Calculated properties

Crystal, Space group, System, Theory, Volume [Å³/atom], measured
C₂SiVW₂, Amm2, -, MACE-MPA-0 (machine-learned potential), 11.9, -
Ti6O, P-31m, +2% uniaxial strain along [11-20], GFN1-xTB (tight binding), 15.9, unstrained Ti6O (P-31m): volume = 15.43 Å³/atom (diffraction)
Cs₂H₄Pd, P4₂/mnm, uniaxial [001] strain of +2.4%, LDA, 22.0, -
YWB4, P6/mmm, -, LDA, 9.6, -